Compound	Symmetry	lab value	Method	Remark	Static permittivity
tetragonal GeMoO8Y2	I-4	-	r2SCAN+D3(BJ)	-	15.7
tetragonal Li2O4Te	P4_122	-	PBEsol	-	9.0
tetragonal HfO4Si	I4_1/amd	static permittivity 9.71 (powder, LCR meter at 1 MHz)	PBEsol	-	11.8
rhombohedral rubidium potassium zinc phosphide (RbK3ZnP2)	R3m	-	PBEsol	doubtful	8.6
cubic spinel Zn2GeO4	Fd-3m	Zn2GeO4 (R-3): static permittivity 7.02 (polycrystal, infrared dispersion analysis)	PBEsol	-	12.5
rhombohedral Br6CaInPbTl	R3	-	PBEsol	-	13.0
monoclinic zinc scandium tin nitride (ZnSc2SnN4)	Pm	-	PBEsol	doubtful	13.8
monoclinic Br2ClCs2IPt	Pm	-	PBEsol	-	5.6
orthorhombic magnesium gallium aluminum oxide (MgGaAlO4)	Imma	-	PBEsol	-	9.2
trigonal lithium titanium fluoride (Li2TiF6)	P-31m	-	PBEsol	-	10.5
ScSi2TaO8	I-4m2	-	PBEsol	-	13.5
LiCaCoH6	F-43m	-	PBEsol	-	11.2